Within OFR2, triclinic Au2 Pd4 Sn3 (No. 2) (keeping the Au<sub>2</sub>Ag<sub>4</sub>Sn<sub>3</sub> lattice) is found to have a density of electronic states g(E) within roughly 0.2 eV on either side of the Fermi level of 0.438 states/eV per atom. Within r²SCAN, Ir2Sn2SeS (Pc) (-1.2% biaxial strain in the (010) plane) is found to have a conduction-band effective mass of 1.82 m_e. orthorhombic Co1 Ta1 (No. 62) was studied in PET-OMat-S (machine-learned potential), where its mean atomic volume equals 14.4 A^3/atom. Within r²SCAN, tetragonal Ga1 Ni6 Ta1 (No. 123) is found to have a formation energy from the elements of -0.35 eV per atom. Within HSE, monoclinic I4 Li2 Mg1 (No. 10) is found to have a mean atomic volume of 30.5 A^3/atom. Ba2CoB2O6 (R-3m) (+3.6% biaxial strain in the (0001) plane, other dimensions held) was studied in LDA (remark: doubtful: the average over energy may be far from the value at the Fermi level itself, and can even change the other way), where its density of electronic states g(E) within roughly 0.4 eV on either side of the Fermi level equals 0.352 states/eV per atom. hexagonal WSi<sub>2</sub> (No. 180) was studied in HSE, where its computed electronic band gap equals 0.46 eV. Experimentally, WSi2 (hexagonal, P6222) has a band gap of 0.4 eV (film, thermal gap from intrinsic region above 800 K, metastable phase, sheet resistivity vs temperature). Within AM05, cubic Be4 Fe1 Sn1 (No. 216) is found to have a C44 of 95.26 GPa, a Poisson's ratio (Hill) of 0.225, an isotropic aggregate V<sub>P</sub> of 7.072 km s⁻¹, an isotropic aggregate V<sub>S</sub> of 4.212 km s⁻¹ and a Debye temperature derived from elastic moduli of 647.7 K. tetragonal Au2 F8 Mg1 (No. 97) was studied in GGA-PBEsol, where its threshold energy for strong absorption (10 per micrometer) equals 4.226 eV, its 589 nm reflectivity equals 11.55 %, its index of refraction n for 589 nm light equals 2.027, its extinction coefficient at 589 nm equals 0.069, its index of refraction n for 193 nm light equals 1.206 and its extinction coefficient at 193 nm equals 0.843. Within PBEsol+DMFT, VMnFeGa (F-43m) (+3.6% uniaxial strain along [111], other dimensions held) is found to have a maximum long-time d-shell magnetic moment in the paramagnetic phase of 0.806 Bohr magnetons, a largest instantaneous d-shell magnetic moment of 2.103 Bohr magnetons and a mass enhancement m*/m of 1.708. RbSeO2F (P21/m) (+1.6% biaxial strain in the (001) plane) was studied in r²SCAN (remark: doubtful), where its m<sub>h</sub>* (harmonic average over directions) equals 4.136 m_e. Within WC, tetragonal Al5 Cu2 Ta1 (No. 139) (at 6 GPa) is found to have a density of electronic states g(E) within roughly 0.2 eV on either side of the Fermi level of 0.368 states/eV per atom. Within r²SCAN, orthorhombic Ag1 Cu3 Sr4 (No. 25) (uniaxially strained by -0.5% along [100]) is found to have a density of electronic states g(E) within roughly 0.2 eV on either side of the Fermi level of 0.541 states/eV per atom, a strain energy of 0.115 meV atom⁻¹ and a uniaxial stress (+ tensile, − compressive) of -0.139 GPa. Within LDA, cubic Co1 Hf1 In1 Pd1 (No. 216) is found to have a density of electronic states g(E) within roughly 0.4 eV on either side of the Fermi level of 0.737 states/eV per atom. monoclinic La1 Ni4 Y2 Zn2 (No. 12) was studied in MACE-MPA-0 (machine-learned potential), where its mean atomic volume equals 18.6 A^3/atom. monoclinic C<sub>10</sub>H<sub>8</sub>N<sub>6</sub> (No. 4) (at 1 GPa) was studied in LDA, where its mean atomic volume equals 9.0 A^3/atom. Measurements on C10H8N6 (P21) at ambient pressure find a volume of 10.59 Å³/atom (172 K, diffraction).